cubic potassium [Im-3m]; DFT-LDA; cell volume per atom 64.0 Å³ per atom [lab value: volume 71.77 Å³/atom (66 K, diffraction)]
AuAg [Pm-3m]; GGA-PBE; cell volume per atom 18.1 Å³ per atom
monoclinic lead diselenite [P21/c], uniaxial strain ε = -1.5% along [010]; GGA-PBEsol; cell volume per atom 15.3 Å³ per atom [lab value: unstrained PbSe2O5 (P21/c): volume 15.58 Å³/atom (295 K, diffraction)]
tetragonal BaNi2Ge2 [I4/mmm]; MACE-MPA-0 (machine-learned potential); cell volume per atom 20.8 Å³ per atom
trigonal GeBi3SbSe7 [P3m1]; rev-vdW-DF2; cell volume per atom 28.2 Å³ per atom
tetragonal CdZnTe2 [P-4m2]; PET-MAD-S 1.6 (machine-learned potential); cell volume per atom 31.7 Å³ per atom
monoclinic GeTiO4 [P21]; PET-OMat-S+D3(BJ) (machine-learned potential); cell volume per atom 16.6 Å³ per atom
rhombohedral Al4C2Sn [R3m], 4 GPa; PBE+D3(BJ); cell volume per atom 14.6 Å³ per atom
rhombohedral ferric oxide [R-3c], uniaxial strain ε = -3% along [0001]; GGA-PBE; cell volume per atom 8.7 Å³ per atom [lab value: unstrained Fe2O3 (R-3c): volume 10.09 Å³/atom (diffraction)]
epsilon-iron monosilicide [P213]; CHGNet 0.3.0 (machine-learned potential); cell volume per atom 10.9 Å³ per atom
inverse spinel iron(II,III) oxide; GGA-PBE (remark: not the ground state); cell volume per atom 11.1 Å³ per atom [lab value: volume 10.50 Å³/atom (diffraction)]
rhombohedral Mn3Co3Ga2 [R-3m], (0001) in-plane biaxial strain of +1.2%; GGA-PBE (remark: doubtful); cell volume per atom 12.4 Å³ per atom
orthorhombic FeCo2NiB2 [Fmm2], (100) in-plane biaxial strain of -2%; PET-OMat-S (machine-learned potential); cell volume per atom 8.6 Å³ per atom
tetragonal Ca3H2I4 [I4/mmm], 3 GPa; GGA-PBEsol; cell volume per atom 32.4 Å³ per atom
half-Heusler LuNiSb [F-43m], +1.2% biaxial strain in the (111) plane; MACE-MPA-0 (machine-learned potential); cell volume per atom 20.7 Å³ per atom [lab value: unstrained LuNiSb (F-43m): volume 20.04 Å³/atom (diffraction)]
Ge2SiC [P-6m2], at 2 GPa; rVV10; cell volume per atom 20.6 Å³ per atom
tetragonal CdHgSe2 [P-4m2], (001) in-plane biaxial strain of -1%; GGA-PBEsol; cell volume per atom 28.5 Å³ per atom
trigonal selenium [P3221], (0001) in-plane biaxial strain of -1.2%; PBE+D3(BJ); cell volume per atom 24.0 Å³ per atom [lab value: unstrained Se (P3221): volume 27.10 Å³/atom (diffraction)]
monoclinic In5GaP2Sb4 [Cm], (001) in-plane biaxial strain of -2%; PET-MAD-S 1.6+D3(BJ) (machine-learned potential); cell volume per atom 29.4 Å³ per atom
Ag2GeS3 [Cmc21]; r²SCAN; cell volume per atom 22.3 Å³ per atom [lab value: volume 22.06 Å³/atom (diffraction)]
hexagonal mercuric oxide [P63mc]; r²SCAN (remark: doubtful: it relaxed to a cell whose proportions differ from the given one's by over 8%); cell volume per atom 17.1 Å³ per atom [lab value: HgO (Imm2): volume 16.13 Å³/atom (diffraction)]
LuSi2TaO8 [I-4]; GGA-PBE; cell volume per atom 9.9 Å³ per atom
paraelectric LiNbO3 [R-3c], -3% biaxial strain in the (11-20) plane; PET-OMAD-S (machine-learned potential); cell volume per atom 10.1 Å³ per atom [lab value: unstrained LiNbO3 (R-3c): volume 10.29 Å³/atom (diffraction)]
monoclinic ZrTi5N6 [C2/m], uniaxial strain ε = -1.2% along [010]; PET-OMAD-S (machine-learned potential); cell volume per atom 9.7 Å³ per atom